Simulation summary

Compound; Symmetry; System; lab value; Method; Result
ordered PbS0.2Se0.8; #12; +2% equibiaxial strain in (001); -; PET-MAD-S 1.6 (machine-learned potential); "strain energy per atom 5.796 meV/atom; mean biaxial stress (tension positive) 1.582 GPa"
C5Si2TiV2; #156; -0.5% equibiaxial strain in (0001); -; r2SCAN; "strain energy per atom 0.798 meV/atom; mean biaxial stress (tension positive) -2.132 GPa"
L12 Fe3Ge; -; -; Fe3Ge (P63/mmc): volume 12.21 Å³/atom (diffraction); PBEsol; V/N 11.5 Å3/atom
ordered Mg0.5Cd0.5S; #164; -; -; PBEsol; compression modulus 79 GPa
BiInTa6; #200; -; -; PET-MAD-S 1.6 (machine-learned potential); V/N 18.8 Å3/atom
CdPbRb2Te4; #121; -; -; sX-LDA; theoretical band gap E_g 0.47 eV
Hg2Mg5S4Se3; #160; -; -; PET-MAD-S 1.6+D3(BJ) (machine-learned potential); formation energy -1.21 eV atom⁻¹
Co5Ni4Rh; #156; -0.75% equibiaxial strain in (0001); -; r2SCAN; "density of electronic states g(E) within roughly 0.2 eV on either side of the Fermi level 0.791 states/eV per atom; DOS spin polarization near E_F -63.58 %; maximum local spin moment 1.972 Bohr magnetons"
CaO3Ta; #140; -; -; SevenNet-0 (machine-learned potential); formation energy -2.83 eV atom⁻¹
MgCdHg2Se4; P-1; +2.4% biaxial strain in the (010) plane, other dimensions held; -; PBEsol; electron band mass 0.38 mₑ
AsLa2; #139; -; -; r2SCAN; "crystal density 6.746 g/cm3; average nearest-neighbour interatomic distance 3.171 Å; cell parameter a 4.459 Å; lattice parameter c 17.46 Å; mean As-site bond distance (CN = 9) 3.250 Å"
Cs2F6LiRh; #164; +1% uniaxial deformation along [11-20]; -; DD-r²SCANH; theoretical minimum direct band gap 7.838 eV
CuGa3Y2Zn4; #115; +2% equibiaxial strain in (100); -; PBEsol; "density of electronic states g(E) within roughly 0.2 eV on either side of the Fermi level 0.382 states/eV per atom; strain energy per atom 6.815 meV/atom; mean biaxial stress (tension positive) 2.890 GPa"
Al2Au2Co; #139; -; -; LDA; net magnetization 0.32 μB/atom
Al4Ir4Mn2NiPtZr4; #121; -; -; HSE06; density of electronic states g(E) within roughly 0.4 eV on either side of the Fermi level 0.234 states/eV per atom
Cd2MgSeTe2; #71; -; -; SevenNet-0 (machine-learned potential); compression modulus 50 GPa